DFT results

formula & symmetry & case & experiment & method & remark & result \\
\hline
2H-tungsten(IV) selenide & No. 194 & under uniaxial strain of +0.8% in the [1$\bar{1}$00] direction & unstrained WSe2 (P63/mmc): smallest direct gap = 1.62 eV (spectroscopic ellipsometry) & GFN1-xTB (tight binding) & - & computed smallest direct gap 1.915 eV \\
lithium manganese dioxide (LiMnO$_2$) & No. 70 & - & LiMnO2 (Pmmn): volume = 9.23 Å³/atom (diffraction) & SevenNet-0 (machine-learned potential) & - & volume 9.7 Å³/atom \\
Ge$_2$SiN$_4$ & No. 160 & - & - & PBE0 & - & computed band gap 3.87 eV \\
BaYMn$_{2}$O$_{5}$ & P4/mmm & -1.2% [001] uniaxial strain & - & GGA-PBEsol & not the ground state & lattice constant a 3.870 Å; lattice constant c 7.295 Å; density 6.325 g/cm³; mean distance to the nearest neighbour 2.093 Å; shortest distance from Mn to its first shell of neighbours 1.945 Å; longest distance from Mn to its first shell of neighbours 2.022 Å \\
GaIn3P2Sb2 & R3m & - & - & SevenNet-l3i5 (machine-learned potential) & - & shear modulus (Hill average) 18.45 GPa; Young's modulus (Hill average) 48.21 GPa; elastic constant C11 65.31 GPa; elastic constant C12 30.55 GPa; elastic constant C13 25.51 GPa; elastic constant C33 80.75 GPa \\
NbTa$_6$C$_7$ & No. 71 & -1% (010) biaxial strain & - & GGA-PBEsol & - & volume 10.8 Å³/atom \\
NbTi$_5$C$_3$N$_3$ & No. 8 & under uniaxial strain of -0.8% in the [100] direction & - & GGA-PBEsol & - & density of states within about 0.4 eV of the Fermi level 0.327 states/eV per atom; energy relative to the unstrained cell 0.969 meV/atom; uniaxial stress, positive in tension -3.676 GPa \\
2H-aluminum monophosphide & - & - & AlP (zincblende, F-43m): static permittivity = 9.8 (298 K) & GGA-PBEsol & - & static dielectric constant 10.6 \\